{"formula": "TiWNiCu", "sg": "P4mm", "xc": "PET-OMat-S (machine-learned potential)", "formation energy from the elements [eV per atom]": 0.01}
{"formula": "Pt5MnMg2B2", "sg": "P4/mbm, #127", "xc": "DFT-PBE", "formation energy from the elements [eV per atom]": -0.51}
{"formula": "Fe2Sr3O5", "sg": "Immm, #71", "xc": "PBE+U", "formation energy from the elements [eV per atom]": -2.46}
{"formula": "orthorhombic cesium lead bromide", "xc": "DFT (r2SCAN)", "formation energy from the elements [eV per atom]": -1.62}
{"formula": "BiAlCa3Ba3O2", "sg": "P-4m2, #115", "xc": "DFT (r2SCAN)", "formation energy from the elements [eV per atom]": -1.49}
{"formula": "MoTiN2", "sg": "P-6m2, #187", "xc": "DFT-PBE", "remark": "doubtful: it includes the strain energy of another functional's geometry", "formation energy from the elements [eV per atom]": -0.99}
{"formula": "SiO2", "sg": "Cmcm", "xc": "DFT-PBEsol", "formation energy from the elements [eV per atom]": -2.86, "experiment": "SiO2 (amorphous): formation enthalpy -903.49 kJ/mol (298.15 K)"}
{"formula": "Pt3CoGeSi3", "sg": "Pm, #6", "xc": "DFT-PBEsol", "remark": "doubtful: it includes the strain energy of another functional's geometry", "formation energy from the elements [eV per atom]": -0.64}
{"formula": "In3B5N8", "sg": "P3m1, #156", "xc": "DFT (LDA)", "remark": "doubtful: it includes the strain energy of another functional's geometry", "formation energy from the elements [eV per atom]": -0.08}
{"formula": "B1 niobium monocarbide", "xc": "optB88-vdW", "formation energy from the elements [eV per atom]": -0.67, "experiment": "formation enthalpy -33.4 kcal/mol, or -0.724 eV/atom (298 K)"}
{"formula": "Ru2SrCaO6", "sg": "Imm2, #44", "xc": "SevenNet-0 (machine-learned potential)", "formation energy from the elements [eV per atom]": -1.80}
{"formula": "rock salt zinc selenide", "xc": "r2SCAN+rVV10", "remark": "doubtful: it includes the strain energy of another functional's geometry", "formation energy from the elements [eV per atom]": -0.54, "experiment": "ZnSe (F-43m): formation enthalpy -163 kJ/mol (298 K)"}
{"formula": "WMoO6", "sg": "P4mm", "xc": "DFT (LDA)", "remark": "doubtful: it includes the strain energy of another functional's geometry", "formation energy from the elements [eV per atom]": -2.33}
{"formula": "CuMn4AlSe8", "sg": "F-43m", "xc": "PET-OMat-S (machine-learned potential)", "formation energy from the elements [eV per atom]": -0.50}
{"formula": "AlGaO3", "sg": "R32, #155", "xc": "DFT-PBE", "remark": "doubtful: it includes the strain energy of another functional's geometry", "formation energy from the elements [eV per atom]": -2.35}
{"formula": "Pb3ZrTi2O9", "sg": "Cmmm", "xc": "DFT (r2SCAN)", "formation energy from the elements [eV per atom]": -2.61}
{"formula": "zirconium germanate", "sg": "Pmn21, #31", "xc": "RPBE", "remark": "doubtful: it includes the strain energy of another functional's geometry", "formation energy from the elements [eV per atom]": -2.26}
{"formula": "FeVSb", "sg": "F-43m, #216", "xc": "MACE-MPA-0 (machine-learned potential)", "formation energy from the elements [eV per atom]": -0.12}
{"formula": "AlIn7P7As", "sg": "Pm, #6", "xc": "DFT-PBEsol", "formation energy from the elements [eV per atom]": -0.24}
{"formula": "Zr2HfS6", "sg": "P-3m1, #164", "xc": "DFT (r2SCAN)", "remark": "doubtful: it includes the strain energy of another functional's geometry", "formation energy from the elements [eV per atom]": -1.48}
{"formula": "Pb2Bi2Se5", "sg": "P-3m1", "xc": "rev-vdW-DF2", "formation energy from the elements [eV per atom]": -0.47}
{"formula": "GaAlP2", "sg": "R3m", "case": "R3m order with 12% unlike pairs", "xc": "DFT-PBE", "formation energy from the elements [eV per atom]": -0.53}
{"formula": "α-sodium metavanadate", "xc": "PBE+U", "formation energy from the elements [eV per atom]": -2.38, "experiment": "formation enthalpy -1151 kJ/mol (298 K)"}
{"formula": "β-indium(III) selenide", "sg": "R-3m, #166", "xc": "DFT (LDA)", "formation energy from the elements [eV per atom]": -0.50, "experiment": "In2Se3 (R3m): formation enthalpy -275.8 kJ/mol (recommended value from an assessment of experiments)"}